DFT results

NbScS₄ (P2/m) was studied in PBE+D3(BJ), where its volume equals 20 Å3/atom.

Within PBEsol, In₂ScYN₄ (R-3m) is found to have a volume of 13 Å3/atom.

Within LAK, AlGaIn₄P₆ (Cm) is found to have a volume of 25 Å3/atom.

Within PBEsol, Ta2NbWMo2 (Cmm2) is found to have a volume of 16 Å3/atom.

Al₃BAs₄ (P3m1) was studied in GFN1-xTB (tight binding), where its volume equals 20 Å3/atom.

WHf (Pm-3m) was studied in MACE-MPA-0 (machine-learned potential), where its volume equals 19 Å3/atom.

Pb5S4Se (Immm) was studied in PBEsol, where its volume equals 26 Å3/atom.

SnCu₂Ag (Pmn2₁) was studied in PET-OMAD-S (machine-learned potential), where its volume equals 15 Å3/atom.

Al₄Ga₂P₃Sb₃ (Pm) was studied in r2SCAN+D3(BJ), where its volume equals 24 Å3/atom.

Within MACE-MPA-0 (machine-learned potential), M'-TaYO₄ is found to have a volume of 13 Å3/atom. In experiments on it, the volume is 12.22 Å³/atom (diffraction).

Within PBE+D3(BJ), Sn₂HfS₄Se₂ (Cm) is found to have a volume of 23 Å3/atom.

ZnMgO₂ (Cm) was studied in LDA, where its volume equals 12 Å3/atom.

Hg₃CdI₂Br₆ (Pmm2) was studied in PBE+D3(BJ), where its volume equals 35 Å3/atom.

PbGa2GeTe2 (C2/m) was studied in rev-vdW-DF2, where its volume equals 31 Å3/atom.

Within SevenNet-0 (machine-learned potential), Co₃Fe (P2/m) is found to have a volume of 11 Å3/atom.

Within PET-MAD-S 1.6 (machine-learned potential), orthorhombic BiF₃ (remark: doubtful: it relaxed to a cell whose proportions differ from the given one's by over 8%) is found to have a volume of 14 Å3/atom. Experiment gives BiF3 (Fm-3m) a volume of 12.09 Å³/atom (295 K, diffraction).